Calculated properties

Task: estimate the PBE result for NbMnBC in Pnma.
Answer: lattice constant a 6.333 Å, lattice constant b 2.842 Å and lattice constant c 8.442 Å

Q: What does PBEsol give for SiMo4Ge7 in Pm (-0.5% biaxial strain in the (001) plane)?
A: The lattice constant a is 6.248 Å, the lattice constant b is 3.404 Å, the lattice constant c is 8.535 Å, the density is 8.419 g/cm³, the mean distance to the nearest neighbour is 2.557 Å and the shortest distance from Si to its first shell of neighbours is 2.478 Å.

In the lab, CsCl (Fm-3m) shows a = 7.11 Å (β (rock salt), above 730 K) and a density of 3.23 g/cm³ (halite type, high-temperature phase).
Task: estimate the r2SCAN result for rock salt CsCl.
Answer: lattice constant a 7.003 Å, density 3.256 g/cm³ and mean distance to the nearest neighbour 3.501 Å

Q: What does PBE give for LiCaMg2 in P4/mmm (+1.2% biaxial strain in the (001) plane)?
A: The lattice constant a is 3.658 Å, the lattice constant c is 7.846 Å, the density is 1.512 g/cm³, the mean distance to the nearest neighbour is 3.151 Å, the shortest distance from Ca to its first shell of neighbours is 3.476 Å and the longest distance from Ca to its first shell of neighbours is 3.923 Å.

Experiment gives MgMn6Sn6 (P6/mmm) a = 5.52, c = 9.043 Å (powder XRD).
Q: What does PBE give for MgMn₆Sn₆ in P6/mmm (spins ferromagnetic)?
A: The lattice constant a is 5.443 Å, the lattice constant c is 8.985 Å, the density is 7.679 g/cm³ and the mean distance to the nearest neighbour is 2.753 Å.

Task: estimate the PBEsol result for BaTiNi₂Sb₂ in R3m (-2% uniaxial strain along [0001]).
Answer: lattice constant a 4.282 Å, lattice constant c 24.64 Å, density 6.951 g/cm³, mean distance to the nearest neighbour 2.536 Å, shortest distance from Ni to its first shell of neighbours 2.237 Å and longest distance from Ni to its first shell of neighbours 2.609 Å

As measured, CuMnO2 (C2/m) has a = 5.592, b = 2.883, c = 5.892 Å (on the paper's own axes) and a density of 5.3 g/cm³ (crednerite).
Task: estimate the PBEsol result for crednerite CuMnO₂ (remark: not the ground state).
Answer: lattice constant a 5.534 Å, lattice constant b 2.879 Å, lattice constant c 5.847 Å, density 5.521 g/cm³, mean distance to the nearest neighbour 1.849 Å and β of the conventional cell 103.6 °

Task: estimate the PBEsol result for a nanosheet of ordered MoS₁.₅Se₀.₅.
Answer: lattice constant a 3.170 Å, lattice constant b 5.484 Å, mean distance to the nearest neighbour 2.408 Å and height between the outermost atoms 3.269 Å

Q: What does PBE+D3(BJ) give for 2H-WSSe?
A: The lattice constant a is 3.216 Å, the lattice constant c is 12.44 Å, the density is 8.794 g/cm³, the mean distance to the nearest neighbour is 2.452 Å, the shortest distance from S to its first shell of neighbours is 2.412 Å and the longest distance from S to its first shell of neighbours is 2.412 Å.

Task: estimate the PBEsol result for MgZnSe2 in R3m (at 4.5 GPa).
Answer: lattice constant a 3.985 Å, lattice constant c 19.70 Å, density 4.553 g/cm³ and mean distance to the nearest neighbour 2.419 Å

Task: estimate the PBE result for YLuSe₂F₂ in R3̄m.
Answer: lattice constant a 4.037 Å, lattice constant c 26.74 Å, density 6.067 g/cm³, mean distance to the nearest neighbour 2.581 Å, shortest distance from F to its first shell of neighbours 2.357 Å and longest distance from F to its first shell of neighbours 2.434 Å

Task: estimate the PBEsol result for MgHfNb₂ in Pmm2 (at 8 GPa) (remark: doubtful: the k-mesh, or the interpolation on it, may be too coarse).
Answer: lattice constant a 2.782 Å, lattice constant b 4.882 Å, lattice constant c 5.282 Å and mean distance to the nearest neighbour 2.782 Å